Computed values

Nb2O4(TeO3) (space group C2) / hybrid DFT (HSE06) / computed band gap 3.74 eV
SrBiO2Cl (space group Cmcm) / hybrid DFT (HSE06) / computed band gap 4.53 eV [lab value: band gap 3.5 eV (powder)]
potassium copper selenide (KCuSe) (space group P6_3/mmc) / r2SCAN+rVV10 / density 4.27 g/cm³ / cohesive energy 3.39 eV/atom
BaHI (space group P-6m2) / hybrid DFT (HSE06) / computed band gap 4.01 eV
cesium oxide (CsO3) (space group C2/m) / DFT (r2SCAN) / density 3.66 g/cm³ / cohesive energy 2.88 eV/atom
scandium palladium germanide (ScPd2Ge) (space group Fm-3m) / DFT (r2SCAN) / formation energy -0.79 eV/atom
bismuth thorium oxide (BiThO) (space group P4/nmm) / the learned potential PET-MAD, at its own relaxed structure and not DFT's / volume in a learned potential, at its own relaxed structure 22.15 Å³ per atom / formation energy in a learned potential, at its own relaxed structures -2.365 eV per atom / energy above rivals in a learned potential, at its own relaxed structures 30 meV per atom
lithium niobium tungsten oxide (LiNbWO6) (space group R3) / DFT (r2SCAN) / static dielectric constant 35.7
tungsten phosphide (WP2) (space group C2/m) / DFT (r2SCAN) / formation energy -0.39 eV/atom
thallium gallium selenide (TlGaSe2) (space group I4/mcm) / r2SCAN+rVV10, averaged at 300 K / mean hole mass 0.581 mₑ
Li2ZnGa2 intermetallic (space group R-3m) / DFT (r2SCAN) / share of sunlight that a flat surface absorbs 28 % / plasmonic quality −ε1/ε2 at 250 nm 1.98 / reflectance at 250 nm 74 % / transmittance of daylight through a film 10 nm thick 17 % / contrast of the reflectance between polarisations at 250 nm 0 points
Ti2NH3 (space group P-3m1) / DFT (r2SCAN) / formation energy -0.75 eV/atom